DFT results

Fe1 La2 O4 in Fmmm | DFT (r2SCAN) (remark: not the ground state) | ρ: 6.824 g/cc | average nearest-neighbor distance ⟨d_NN⟩: 2.148 Å | a: 5.392 Å | unit-cell parameter b: 5.667 Å | lattice constant c: 12.67 Å | average distance from the Fe site to its 4 nearest neighbors: 1.956 Å
Hf1 Si6 Ta2 in C222 | DFT (r2SCAN) | ρ: 8.784 g/cc | average nearest-neighbor distance ⟨d_NN⟩: 2.587 Å | a: 4.846 Å | unit-cell parameter b: 8.334 Å | lattice constant c: 6.637 Å | average distance from the Ta site to its 10 nearest neighbors: 2.722 Å
Al1 In3 N2 P2 in Amm2 | DFT (PBE) | ρ: 4.976 g/cc | average nearest-neighbor distance ⟨d_NN⟩: 2.211 Å | a: 3.727 Å | unit-cell parameter b: 7.717 Å | lattice constant c: 10.71 Å | average distance from the N site to its 4 nearest neighbors: 2.200 Å
β-CrPO4 | DFT (r2SCAN) (remark: not the ground state) | ρ: 3.952 g/cc | average nearest-neighbor distance ⟨d_NN⟩: 1.599 Å | a: 5.169 Å | unit-cell parameter b: 7.775 Å | lattice constant c: 6.146 Å | average distance from the P site to its 4 nearest neighbors: 1.540 Å; vs experiment: a = 5.165, b = 7.75, c = 6.131 Å (on the paper's own axes)
Li1 Mg1 O4 P1 in Pnma | DFT (PBEsol) | ρ: 2.998 g/cc | average nearest-neighbor distance ⟨d_NN⟩: 1.696 Å | a: 10.14 Å | unit-cell parameter b: 5.891 Å | lattice constant c: 4.683 Å | average distance from the Mg site to its 6 nearest neighbors: 2.098 Å; vs experiment: a = 10.147, b = 5.909, c = 4.692 Å (diffraction, on the paper's own axes)
Sn2CdSeTe2 in P3m1 | DFT (r2SCAN) | ρ: 6.459 g/cc | average nearest-neighbor distance ⟨d_NN⟩: 3.019 Å | a: 4.366 Å | lattice constant c: 10.65 Å | average distance from the Cd site to its 6 nearest neighbors: 2.998 Å
Hf1 Ni1 P1 Zr1 in Pm | DFT (PBE) | ρ: 9.023 g/cc | average nearest-neighbor distance ⟨d_NN⟩: 2.496 Å | a: 5.220 Å | unit-cell parameter b: 3.622 Å | lattice constant c: 7.447 Å | conventional-cell β: 110.1 deg
karrooite (MgTi2O5) in Cmcm | DFT (PBEsol) | ρ: 3.671 g/cc | average nearest-neighbor distance ⟨d_NN⟩: 1.887 Å | a: 3.728 Å | unit-cell parameter b: 9.715 Å | lattice constant c: 9.992 Å | average distance from the Ti site to its 6 nearest neighbors: 1.973 Å; vs experiment: density 3.66 g/cm³, a = 3.745, b = 9.728, c = 9.99 Å (diffraction, on the paper's own axes)
Bi2 Cr1 K1 O7 in C2 | DFT (PBEsol) | ρ: 5.348 g/cc | average nearest-neighbor distance ⟨d_NN⟩: 1.987 Å | a: 9.087 Å | unit-cell parameter b: 7.638 Å | lattice constant c: 6.111 Å | conventional-cell β: 114.6 deg
Hf1 Pt1 Se4 in P2/m | PBE+D3(BJ) | ρ: 8.499 g/cc | average nearest-neighbor distance ⟨d_NN⟩: 2.575 Å | a: 5.896 Å | unit-cell parameter b: 3.741 Å | lattice constant c: 6.112 Å | conventional-cell β: 92.17 deg
ZrMo2Cr in P2/m | DFT (PBEsol) | ρ: 8.947 g/cc | average nearest-neighbor distance ⟨d_NN⟩: 2.655 Å | a: 2.811 Å | unit-cell parameter b: 4.342 Å | lattice constant c: 5.174 Å | conventional-cell β: 99.99 deg
Ba2 Fe1 O6 Ta1 in P4/mmm, antiferromagnetic order between adjacent (110) planes | DFT (PBE) | ρ: 7.258 g/cc | average nearest-neighbor distance ⟨d_NN⟩: 2.166 Å
rock-salt RbBr, biaxial ε_∥ = +3%, (110) plane | DFT (PBE) | ρ: 3.064 g/cc | average nearest-neighbor distance ⟨d_NN⟩: 3.523 Å | shortest Br–neighbor distance in the first coordination shell: 3.523 Å | maximum first-shell bond length around bromine: 3.615 Å | ε_zz (z normal to the (110) plane): -2.261 %; vs experiment: unstrained RbBr (face-centred cubic, Fm-3m): density 3.35 g/cm³
W | DFT (PBEsol) | ρ: 19.39 g/cc | average nearest-neighbor distance ⟨d_NN⟩: 2.735 Å | a: 3.158 Å | average distance from the W site to its 8 nearest neighbors: 2.735 Å; vs experiment: density 19.3 g/cm³ (cubic), a = 3.16 Å (powder, Debye-Scherrer X-ray diffraction)
cubic perovskite SrRuO3 | DFT (PBE) (remark: not the ground state) | ρ: 6.263 g/cc | average nearest-neighbor distance ⟨d_NN⟩: 2.152 Å | a: 3.974 Å | minimum nearest-neighbour distance for Ru: 1.987 Å; vs experiment: SrRuO3 (orthorhombic, Pnma): density 6.484 g/cm³
Mg1 O1 in R-3m | DFT (PBE) | ρ: 3.465 g/cc | average nearest-neighbor distance ⟨d_NN⟩: 2.124 Å | a: 2.991 Å | lattice constant c: 59.83 Å | minimum nearest-neighbour distance for Mg: 2.117 Å; vs experiment: Mg1 O1 (magnesia, Fm-3m): density 3.58 g/cm³